Calculated properties

wurtzite MgSe(10-10) slab (P63mc), 18.3 Å film; RPBE+D3; electron affinity: 3.56 eV
rutile GeO2(100) slab (P42/mnm), 6.6 Å film; RPBE; electron affinity: 5.75 eV
HfSSe (P3m1), two-dimensional crystal, 4 layers; PBE+D3(BJ) (remark: doubtful); electron affinity: 5.15 eV
ordered Si1.5Ge0.5C(010) slab (Cc), 10.1 Å film; PBE+D3; electron affinity: 4.70 eV
BAs, O(As) defect in a sheet, 1 in 16; HSE06 (remark: doubtful: the run may have ended in a false, metastable or unconverged electronic or spin state); electron affinity: 3.87 eV
GeS (R3m), (11-20) surface, 9.4 Å film; HSE06@PBE; electron affinity: 3.80 eV [experiment: GeS (Pnma): electron affinity = 4.11 eV (photoemission ionisation energy minus band gap)]
Pb2Sn2I7Br, two-dimensional crystal; PBEsol (remark: doubtful); electron affinity: 3.96 eV
Sn3PbO4, two-dimensional crystal; PBEsol (remark: doubtful); electron affinity: 2.72 eV